Computed values

- FePd<sub>4</sub>Pt<sub>4</sub> [I4/mmm]: PET-OMat-S (machine-learned potential) arithmetic mean of the Voigt and Reuss shear moduli 68.44 GPa, Young's modulus E in the Hill approximation 179.7 GPa, elastic tensor component C<sub>11</sub> 256.4 GPa, elastic tensor component C<sub>12</sub> 87.42 GPa, elastic tensor component C<sub>13</sub> 134.3 GPa, elastic tensor component C<sub>33</sub> 215.1 GPa
- Al<sub>3</sub>C<sub>2</sub>HfN<sub>2</sub> [C2/m]: PET-OMat-S (machine-learned potential) arithmetic mean of the Voigt and Reuss shear moduli 102.0 GPa, Young's modulus E in the Hill approximation 261.3 GPa, Poisson's ratio (Hill) 0.281, polycrystalline longitudinal sound velocity 7.337 km s⁻¹, v<sub>t</sub> (polycrystal) 4.050 km s⁻¹, Θ<sub>D</sub> (elastic) 615.6 K
- CuP<sub>2</sub>U [P4/nmm]: DFT-r2SCAN (remark: doubtful; without LO-TO splitting) highest optical phonon frequency at Γ 336 1/cm
- Cd<sub>2</sub>O<sub>4</sub>SnZn [Imm2]: DFT-r2SCAN E<sub>f</sub> -1.1 eV per atom
- NiPd<sub>2</sub>Sn<sub>4</sub> [R-3m], under uniaxial strain of +4.5% in the [1-100] direction: DFT-r2SCAN volume per atom 20 Å³/atom
- C<sub>4</sub>H<sub>2</sub>N<sub>10</sub>O<sub>7</sub> [Pc], at p = 6 GPa: PET-OMAD-S+D3(BJ) (machine-learned potential) volume per atom 9 Å³/atom; vs measured: C4H2N10O7 (Pc) at ambient pressure: volume 10.80 Å³/atom (173 K, diffraction)
- Cl<sub>6</sub>RaSn [R-3]: revTPSS calculated direct band gap 2.936 eV
- InO<sub>4</sub>ScZn [R3m]: DFT-r2SCAN volume per atom 13 Å³/atom
- CoMnP [P-62m], at the lattice parameters of MnRhP: HSE12s calculated bandgap energy 0.0 eV
- dicobalt boride [Fddd], antiferromagnetic order between adjacent (100) planes: vdW-DF2 density of states N(E) averaged over approximately E<sub>F</sub> ± 0.4 eV 1.202 states/eV per atom, largest atomic spin magnetic moment 1.078 μ_B; vs measured: Co2B (tetragonal CuAl2-type, I4/mcm): ordered moment 0.8 μB (for Co)
- Al<sub>2</sub>Ta<sub>2</sub>W<sub>3</sub> [R-3m]: PET-OMat-S (machine-learned potential) E<sub>f</sub> 0.0 eV per atom
- BaIn<sub>2</sub> [Imma]: DFT-r2SCAN volume per atom 33 Å³/atom